Calculated properties

Crystal & Symmetry & Case & Method & Remark & Result & experiment \\
\hline
zinc-blende AlN & - & - & PET-OMAD-S (machine-learned potential) & - & mean phonon thermal conductivity κ$_{ph}$ at a temperature of 300 K 309.6 W m-1 K-1; mean phonon thermal conductivity κ$_{ph}$ at 300 K, excluding phonon-isotope scattering 310.2 W m-1 K-1 & AlN (P63mc): thermal conductivity 285 W/(m K) (295 K) \\
fluorite CdF$_{2}$ & - & - & PET-OMAD-S (machine-learned potential) & - & mean phonon thermal conductivity κ$_{ph}$ at a temperature of 300 K 3.474 W m-1 K-1; mean phonon thermal conductivity κ$_{ph}$ at 300 K, excluding phonon-isotope scattering 3.482 W m-1 K-1 & thermal conductivity 4.3 W/(m K) (300 K) \\
diamond (C) & - & - & PET-OMat-S (machine-learned potential) & - & mean phonon thermal conductivity κ$_{ph}$ at a temperature of 300 K 2203 W m-1 K-1; mean phonon thermal conductivity κ$_{ph}$ at 300 K, excluding phonon-isotope scattering 3131 W m-1 K-1 & thermal conductivity 2000 W/(m K) (diamond, type I) \\
rhombohedral Cu$_{2}$InScO$_{4}$ & R$\bar{3}$m, no. 166 & - & PET-OMat-S+D3(BJ) (machine-learned potential) & doubtful & mean phonon thermal conductivity κ$_{ph}$ at a temperature of 300 K 15.73 W m-1 K-1; basal-plane (⊥ c) lattice thermal conductivity at T = 300 K 14.57 W m-1 K-1; κ$_{L}$ along the c axis at 300 K 18.04 W m-1 K-1; mean phonon thermal conductivity κ$_{ph}$ at 300 K, excluding phonon-isotope scattering 16.17 W m-1 K-1 & - \\
tetragonal LaOCl & P4/nmm, no. 129 & - & PET-MAD-S 1.6 (machine-learned potential) & - & mean phonon thermal conductivity κ$_{ph}$ at a temperature of 300 K 5.888 W m-1 K-1; basal-plane (⊥ c) lattice thermal conductivity at T = 300 K 7.873 W m-1 K-1; κ$_{L}$ along the c axis at 300 K 1.920 W m-1 K-1; mean phonon thermal conductivity κ$_{ph}$ at 300 K, excluding phonon-isotope scattering 5.950 W m-1 K-1 & - \\
B1 MgO & - & - & PBEsol & - & mean phonon thermal conductivity κ$_{ph}$ at a temperature of 300 K 54.87 W m-1 K-1; mean phonon thermal conductivity κ$_{ph}$ at 300 K, excluding phonon-isotope scattering 62.60 W m-1 K-1 & thermal conductivity 36 W/(m K) (filler material) \\
trigonal ordered AlP$_{0.5}$Sb$_{0.5}$ & P3m1, no. 156 & at 0.5 GPa & PET-MAD-S 1.6 (machine-learned potential) & - & mean phonon thermal conductivity κ$_{ph}$ at a temperature of 300 K 31.41 W m-1 K-1; basal-plane (⊥ c) lattice thermal conductivity at T = 300 K 34.73 W m-1 K-1; κ$_{L}$ along the c axis at 300 K 24.77 W m-1 K-1; mean phonon thermal conductivity κ$_{ph}$ at 300 K, excluding phonon-isotope scattering 31.97 W m-1 K-1 & - \\
antifluorite Li$_{2}$O & - & +1% biaxial strain in the (001) plane & PET-OMAD-S (machine-learned potential) & - & mean phonon thermal conductivity κ$_{ph}$ at a temperature of 300 K 15.92 W m-1 K-1; basal-plane (⊥ c) lattice thermal conductivity at T = 300 K 15.88 W m-1 K-1; κ$_{L}$ along the c axis at 300 K 15.99 W m-1 K-1; mean phonon thermal conductivity κ$_{ph}$ at 300 K, excluding phonon-isotope scattering 16.31 W m-1 K-1 & - \\
tetragonal ordered AlAs$_{0.5}$P$_{0.5}$ & P$\bar{4}$m2, no. 115 & 4 + 4 superlattice & PET-OMat-S+D3(BJ) (machine-learned potential) & - & mean phonon thermal conductivity κ$_{ph}$ at a temperature of 300 K 37.21 W m-1 K-1; basal-plane (⊥ c) lattice thermal conductivity at T = 300 K 43.06 W m-1 K-1; κ$_{L}$ along the c axis at 300 K 25.51 W m-1 K-1; mean phonon thermal conductivity κ$_{ph}$ at 300 K, excluding phonon-isotope scattering 37.21 W m-1 K-1 & - \\
galena (PbS) & - & - & PBEsol & doubtful & mean phonon thermal conductivity κ$_{ph}$ at a temperature of 300 K 1.994 W m-1 K-1; mean phonon thermal conductivity κ$_{ph}$ at 300 K, excluding phonon-isotope scattering 1.996 W m-1 K-1 & thermal conductivity 2.3 W/(m K) (300 K) \\
tetragonal AlBN$_{2}$ & P$\bar{4}$m2, no. 115 & - & PET-MAD-S 1.6 (machine-learned potential) & - & mean phonon thermal conductivity κ$_{ph}$ at a temperature of 300 K 112.5 W m-1 K-1; basal-plane (⊥ c) lattice thermal conductivity at T = 300 K 123.8 W m-1 K-1; κ$_{L}$ along the c axis at 300 K 89.98 W m-1 K-1; mean phonon thermal conductivity κ$_{ph}$ at 300 K, excluding phonon-isotope scattering 115.4 W m-1 K-1 & - \\
trigonal In$_{2}$AlN$_{3}$ & P$\bar{3}$m1, no. 164 & +3% shear strain between [0001] and [11-20] & PET-OMAD-S+D3(BJ) (machine-learned potential) & - & mean phonon thermal conductivity κ$_{ph}$ at a temperature of 300 K 9.191 W m-1 K-1; basal-plane (⊥ c) lattice thermal conductivity at T = 300 K 9.381 W m-1 K-1; κ$_{L}$ along the c axis at 300 K 8.812 W m-1 K-1; mean phonon thermal conductivity κ$_{ph}$ at 300 K, excluding phonon-isotope scattering 9.199 W m-1 K-1 & - \\